PBE predicts that BaCoSi (space group P21/c) has a net spin moment of 0.0 Bohr magnetons per atom.

PBE predicts that Al₄Mn₃Si₂ (space group #5) has a net spin moment of 0.1 Bohr magnetons per atom.

r2SCAN predicts that AlCoRuSn (space group #99) ((001) in-plane biaxial strain of +2%) has a net spin moment of 0.2 Bohr magnetons per atom.

As measured, SrRuO3 (orthorhombic perovskite, Pnma) has a saturation moment per atom of 0.28 μB. LDA predicts that monostrontium ruthenate (space group #140) has a net spin moment of 0.3 Bohr magnetons per atom.

PBE+U gives Li2VO3 (space group Cc) (spins alternating (001) planes) a net spin moment of 0.0 Bohr magnetons per atom.

LAK predicts that SbFeO3 (space group R3m) has a net spin moment of 1.0 Bohr magnetons per atom.

optB88-vdW gives WRe3Se2Te6 (space group P3m1) a net spin moment of 0.1 Bohr magnetons per atom.

r2SCAN+rVV10 predicts that rutile-type cobaltous fluoride ((001) in-plane biaxial strain of +0.8%) has a net spin moment of 1.0 Bohr magnetons per atom.

PBE+U gives CrF₆Nb (space group #139) a net spin moment of 0.4 Bohr magnetons per atom.

When unstrained CoPd (Fm-3m) is measured, the saturation moment per atom is 1.16 μB (extrapolated to 0 K and infinite field, magnetic induction). PBEsol gives CoPd (space group #6) (under +6.75% shear between [001] and [010]) a net spin moment of 1.1 Bohr magnetons per atom.

vdW-DF2 gives double perovskite La₂LiO₆Ru a net spin moment of 0.3 Bohr magnetons per atom.

LDA gives CuNiRh (space group #107) a net spin moment of 0.0 Bohr magnetons per atom.

PBEsol gives vanadium(IV) carbide (space group #225) (using the TaC cell parameters) a net spin moment of 0.0 Bohr magnetons per atom.

PBEsol predicts that Co₅Pd₃ (space group #12) (under uniaxial strain of -1.5% in the [010] direction) has a net spin moment of 1.2 Bohr magnetons per atom.

SCAN gives B2 MnZn (space group Pm-3m) a net spin moment of 0.0 Bohr magnetons per atom.

PBEsol gives Mn3Fe3Ge2 (space group P-6m2) (-4.5% uniaxial strain along [0001], other dimensions held) a net spin moment of 1.2 Bohr magnetons per atom.

LDA gives Cr2Nb2C3Si (space group P3m1) a net spin moment of 0.1 Bohr magnetons per atom.

r2SCAN gives CeNa₂Se₄Y (space group #12) a net spin moment of 0.1 Bohr magnetons per atom.

optB88-vdW predicts that Co5Rh (space group Pmm2) has a net spin moment of 1.5 Bohr magnetons per atom.

PBEsol predicts that TmNiAs (space group F-43m) has a net spin moment of 0.6 Bohr magnetons per atom.

PBE predicts that Cd₅Co₅Sr₂ (space group #187) has a net spin moment of 0.6 Bohr magnetons per atom.

r2SCAN gives FeGa₂ (space group #123) (using the FeSi₂ cell parameters) a net spin moment of 0.3 Bohr magnetons per atom.

r2SCAN gives FeLi₄O₁₂Te₃ (space group #3) a net spin moment of 0.2 Bohr magnetons per atom.

HSE06 gives Ba₂O₆TaTi (space group #123) a net spin moment of 0.0 Bohr magnetons per atom.

r2SCAN gives Fe3MnPtNi (space group P4mm) (-0.75% biaxial strain in the (001) plane) a net spin moment of 2.1 Bohr magnetons per atom.

optB88-vdW gives SeTeV (space group #164) (using the MoSeTe cell parameters) a net spin moment of 0.3 Bohr magnetons per atom.

PBE gives CoCu₂Mo (space group #38) ([100] axis strained by +3%, remaining dimensions unchanged) a net spin moment of 0.1 Bohr magnetons per atom.

LDA predicts that AlCoCuIr (space group #216) has a net spin moment of 0.2 Bohr magnetons per atom.

In experiments on FePt (P4/mmm) at ambient pressure, the net moment is 1.7 μB/atom. LDA gives L10 iron platinum (at p = 10 GPa) a net spin moment of 1.5 Bohr magnetons per atom.

PBE gives B₂CoFe (space group #11) ([100] axis strained by +3%, remaining dimensions unchanged) a net spin moment of 0.3 Bohr magnetons per atom.

In experiments on EuS (Fm-3m), the saturation moment per atom is 3.48 μB (NaCl type). TPSS predicts that rocksalt europium sulphide has a net spin moment of 3.5 Bohr magnetons per atom.

PBE+U gives AsCrKO₄ (space group #33) a net spin moment of 0.0 Bohr magnetons per atom.